Li2Al2S3Se in C2 by r2SCAN meta-GGA → static dielectric constant 6.6
AgAlS2 in No. 33, at p = 2 GPa by r2SCAN meta-GGA → static dielectric constant 7.4
CsAcSeS in No. 10 by r2SCAN meta-GGA → static dielectric constant 11.6
LiNbO3-type MgTiO3 in No. 161, (10-10) biaxial strain, ε = +1% by r2SCAN meta-GGA → static dielectric constant 21.7; vs measured: unstrained MgTiO3 (R-3): static permittivity 17
chalcopyrite CuAlSe2 in No. 122, (100) biaxial strain, ε = +2% by DFT (PBEsol) (remark: doubtful) → static dielectric constant 10.5; vs measured: unstrained CuAlSe2 (I-42d): static permittivity 8.28 (in the basal plane, polarised infrared reflectivity)
LaLu3N2Se2F2 in No. 8, (010) biaxial strain, ε = +0.5% by r2SCAN meta-GGA → static dielectric constant 14.8
BeAl2SiN4 in No. 121 by DFT (PBEsol) → static dielectric constant 8.9
Rb2Li2MgZnSe4 in No. 21 by r2SCAN meta-GGA → static dielectric constant 8.9